According to SevenNet-l3i5 (machine-learned potential), Al-site Sr (Sr$_\text{Al}$) in B1 AlN (1-in-27 replacement) has a substitution energy E$_{sub}$ of 6.82 eV.
At the MACE-MPA-0 (machine-learned potential) level, a neutral Ge vacancy in Rb4GeS4 [P-43m] (36-atom cell, from the pure elements) shows a defect formation enthalpy ΔH$_f$ of 4.01 eV.
According to r²SCAN+D3(BJ), the (110) surface of cubic BAs [F-43m] (10.2 Å film) has an ionization potential of 5.36 eV.
At the PBE level, the (001) facet of open-framework Si (Si24) (19.0 Å slab, dangling bonds saturated with H) (remark: doubtful: it includes the strain energy of another functional's geometry) shows a surface formation energy with respect to the bulk and H$_2$ molecules of 0.072 J/m^2.
According to r²SCAN, 1T-LiTiS$_2$ has an electronic DOS in a window of about ±0.2 eV centered on the Fermi energy of 0.488 states/eV per atom and a mean Fermi speed of 3.883 10⁵ m/s.
At the LDA level, Cl-site Se (Se$_\text{Cl}$) (2-fold site) in HfCl$_4$ [P$\bar{1}$, no. 2] (1-in-24 replacement) shows a calculated largest gap near E$_F$ of 2.439 eV and a calculated HOMO-LUMO energy gap ΔE$_{HL}$ of 0.538 eV.
According to PBEsol, S substituting for Se in CuSe2 [Pa-3] (12.5% S) has an electronic DOS in a window of about ±0.4 eV centered on the Fermi energy of 0.561 states/eV per atom.
At the PBEsol level, ordered Ge$_{0.5}$Sn$_{0.5}$O$_2$ [Cmmm, no. 65] shows a calculated largest gap near E$_F$ of 0.968 eV and a calculated HOMO-LUMO energy gap ΔE$_{HL}$ of 0.968 eV.
Experimentally, CoB (Pnma) has a volume of 7.86 Å³/atom (diffraction). At the PBE level, CoB [Pnma, no. 62] shows a cell volume per atom of 7.8 Å^3/atom.
At the rev-vdW-DF2 level, the (010) surface of GaAl3 [C2/m] (14.6 Å film) shows an electronic DOS in a window of about ±0.2 eV centered on the Fermi energy of 0.403 states/eV per atom.
According to PBEsol, Zn$_3$GaBN$_4$ [Cc, no. 9] has a theoretical density of 4.976 g/cm³, a mean nearest-neighbour (NN) spacing of 1.754 Å, an a-axis length of 13.61 Å, a unit-cell edge length b of 6.174 Å, a c lattice constant of 5.310 Å and a conventional unit cell angle β of 95.67 °.
At the PBEsol level, a neutral S vacancy (V$_\text{S}$) (6-fold site) in BiTaN$_2$S [P$\bar{6}$m2, no. 187] (30-atom host supercell) shows an electronic DOS in a window of about ±0.4 eV centered on the Fermi energy of 0.201 states/eV per atom.